{"compound": "ZrSiC2", "space_group": "No. 156", "method": "PET-OMat-S (machine-learned potential)", "volume [Å³/atom]": 13.6}
{"compound": "AlB2-type vanadium diboride", "experimental value": "volume = 7.93 Å³/atom (295 K, diffraction)", "method": "r2SCAN", "volume [Å³/atom]": 7.8}